{"compound": "AuBr (gold(I) bromide)", "space_group": "I4_1/amd, tetragonal", "system": "at the lattice parameters of AuCl", "method": "HSE06@PBE", "computed smallest direct gap [eV]": 1.767}
{"compound": "TiS (titanium monosulfide)", "space_group": "P6_3/mmc, hexagonal", "measured": "volume = 15.18 Å³/atom (diffraction)", "method": "HSEsol", "volume [Å³/atom]": 14}
{"compound": "Zr6NiInGa", "space_group": "P-6", "method": "HSE06 hybrid DFT", "volume [Å³/atom]": 21}
{"compound": "ScLu2AlO6", "space_group": "C2/m, monoclinic", "method": "r2SCAN meta-GGA", "hole mass (harmonic mean over directions) [m_e]": 1.300}
{"compound": "In5GaAlAsSb6", "space_group": "Cm, monoclinic", "method": "GGA-PBEsol", "computed band gap [eV]": 0.0}
{"compound": "MgCdZnTe3", "space_group": "R3m", "method": "AM05", "volume [Å³/atom]": 32}
{"compound": "ScGe2SbSeS4", "space_group": "Cm, monoclinic", "method": "HSE06 hybrid DFT", "highest zone-centre vibration of the computed cell [cm⁻¹]": 328.8}
{"compound": "LiTiCu4", "space_group": "F-43m, cubic", "method": "BEEF-vdW", "computed band gap [eV]": 0.0}
{"compound": "Ti2VC3", "space_group": "P-3m1", "method": "mBEEF", "volume [Å³/atom]": 10}
{"compound": "Sn6SiO8", "space_group": "F-43m, cubic", "method": "r2SCAN meta-GGA", "mean electron mass [m_e]": 0.47}
{"compound": "WAl", "space_group": "I41/amd", "method": "HSE06 hybrid DFT", "computed band gap [eV]": 0.0}
{"compound": "WMn2", "space_group": "Fd-3m, cubic", "method": "r2SCAN meta-GGA", "density of states within about 0.2 eV of the Fermi level [states/eV per atom]": 1.111}
{"compound": "Mo3Co3Al2", "space_group": "R32", "method": "GGA-PBEsol", "volume [Å³/atom]": 13}
{"compound": "ZrO2", "space_group": "P42/nmc", "system": "+1% biaxial strain in the (100) plane", "measured": "ZrO2 (tetragonal, P42/nmc): smallest direct gap = 5.87 eV (film, nanostructure, 5 nm layers in Al2O3 nanolaminate, Al2O3 absorption subtracted, optical transmission and reflection)", "method": "GGA-PBEsol", "computed smallest direct gap [eV]": 4.068}
{"compound": "SiP (silicon phosphide)", "space_group": "I4mm, tetragonal", "system": "at the lattice parameters of GeP", "method": "r2SCAN meta-GGA", "resistivity from phonons at 300 K (in the basal plane) [μΩ cm]": 7.682, "resistivity from phonons at 300 K (along c) [μΩ cm]": 45.16, "electron-phonon coupling constant λ": 0.528, "electrons' mean free path at 300 K [nm]": 12.09}
{"compound": "Cd4S2SeTe", "space_group": "Cm, monoclinic", "method": "optB88-vdW", "remark": "doubtful: the gap is so narrow that the bands may be inverted", "hole mass (harmonic mean over directions) [m_e]": 0.161}
{"compound": "ordered Cs0.25K0.75Cl", "space_group": "Cmmm, orthorhombic", "method": "PET-OMAD-S (machine-learned potential)", "remark": "without LO-TO splitting", "top optical phonon [cm-1]": 156}
{"compound": "wurtzite boron phosphide", "space_group": "P6_3mc, hexagonal", "measured": "BP (diamond-like, F-43m): bulk modulus = 174 GPa", "method": "GGA-PBEsol", "bulk modulus [GPa]": 170}
{"compound": "ZrMn2O6", "space_group": "P-31m", "method": "HSE06 hybrid DFT", "remark": "not the ground state", "net moment [μB/atom]": 0.7}
{"compound": "Cu2HgSnSeTe3", "space_group": "Cm", "method": "r2SCAN meta-GGA", "elastic Debye temperature [K]": 192.7}
{"compound": "LiCa2NS", "space_group": "P4/mmm, tetragonal", "method": "DFT-LDA", "computed band gap [eV]": 0.8}
{"compound": "YPd", "space_group": "Cmcm, orthorhombic", "system": "-2.4% uniaxial strain parallel to [010]", "method": "HSE03", "computed band gap [eV]": 0.0}
{"compound": "Cu2SiS3", "space_group": "Cmc2_1, orthorhombic", "system": "(010) in-plane biaxial strain of +1.5%", "measured": "unstrained Cu2SiS3 (Cc): band gap = 2.56 eV (powder)", "method": "DFT-LDA", "computed band gap [eV]": 1.1}
{"compound": "Cd4TaNbN6", "space_group": "C2, monoclinic", "method": "HSE06 hybrid DFT", "remark": "doubtful", "hole mass (harmonic mean over directions) [m_e]": 1.277}